orthorhombic Cd3Br2 (#70) | hybrid DFT (HSE06) | calculated band-gap energy 1.38 eV
rhombohedral LiSbS2 (#148) | HSE06+D3 | calculated band-gap energy 1.54 eV
rhombohedral Au12TlSn6 (#148) | r2SCAN+rVV10 | calculated band-gap energy 0.00 eV
tetragonal ScNiCu2 (#139) | DFT (r2SCAN) | calculated band-gap energy 0.00 eV
monoclinic ZrSnF6 (#13) | QSGW | calculated band-gap energy 7.80 eV
MgCdSe2 (Pna21) | evGW0 | calculated band-gap energy 3.36 eV
monoclinic Ta2Se3 (#11) | r2SCAN+rVV10 | calculated band-gap energy 0.00 eV
MgCdZn2S4 (I-42m) | hybrid DFT (HSE06) | calculated band-gap energy 3.26 eV
Na5GaGe2 (P21/m) | hybrid DFT (HSE06) | calculated band-gap energy 0.39 eV
monoclinic InGa3N4 (#8) | hybrid DFT (HSE06) | calculated band-gap energy 2.21 eV; vs experiment: InGa3N4 (alloy, P63mc): band gap = 2.55 eV (film, 105 nm, 295 K, optical transmission)
cubic Ca4Bi3 (#220) | r2SCAN+rVV10 | calculated band-gap energy 0.00 eV
tetragonal YFe2Ge2 (#139) | revTPSS | calculated band-gap energy 0.00 eV; vs experiment: band gap = 0 eV (a metal, no gap)
orthorhombic NaV2O4 (#59) | hybrid DFT (HSE06) | calculated band-gap energy 1.75 eV
Mg2ZnS3 (Cmc21) | DD-RSH-CAM with spin-orbit coupling | calculated band-gap energy 5.11 eV
chalcopyrite zinc tin antimonide | hybrid DFT (HSE06) | calculated band-gap energy 0.58 eV; vs experiment: band gap = 0.4 eV
monoclinic LaVN3 (#14) | hybrid DFT (HSE06) | calculated band-gap energy 1.60 eV
orthorhombic Ti3Mo3B4 (#38) | DFT (r2SCAN) | calculated band-gap energy 0.00 eV
wurtzite-derived Mg2SbN3 (#36) | DFT (r2SCAN) | calculated band-gap energy 1.98 eV
cubic BaSrInSbO6 (#216) | hybrid DFT (HSE06) | calculated band-gap energy 2.87 eV
monoclinic P2H (#12) | DD-r2SCANH | calculated band-gap energy 2.59 eV
cubic rubidium hexaiodostannate (Rb2SnI6) (#225) | hybrid DFT (HSE06) | calculated band-gap energy 0.85 eV
triclinic Al(SO4)F (#2) | hybrid DFT (HSE06) | calculated band-gap energy 8.67 eV
Fe2CoAl (F-43m) | DFT (r2SCAN) | calculated band-gap energy 0.00 eV
hexagonal strontium indate (SrIn2O4) (#173) | r2SCANh | calculated band-gap energy 2.65 eV; vs experiment: SrIn2O4 (tunnel structure, Pnma): band gap = 3.6 eV
MgZnTeS (P3m1) | hybrid DFT (HSE06) | calculated band-gap energy 2.42 eV
half-Heusler titanium cobalt antimonide (#216) | hybrid DFT (HSE06) | calculated band-gap energy 1.40 eV
perovskite BiRhO3 | hybrid DFT (HSE06) | calculated band-gap energy 1.71 eV; vs experiment: band gap = 1.3 eV (powder, diffuse reflectance)
KCuS (Pnma) | hybrid DFT (HSE06) | calculated band-gap energy 3.07 eV
triclinic CuC2NH5I (#2) | HSE06+D3 | calculated band-gap energy 3.72 eV
defect chalcopyrite CdAl2Te4, start: r²SCAN | GW (G₀W₀@r2SCAN) | calculated band-gap energy 3.08 eV
orthorhombic potassium metavanadate (KVO3) (#57) | hybrid DFT (HSE06) | calculated band-gap energy 4.65 eV; vs experiment: band gap = 3.1 eV (powder, 295 K, diffuse reflectance)
CuIn3Sb2Te2 (P-4m2) | hybrid DFT (HSE06) | calculated band-gap energy 0.51 eV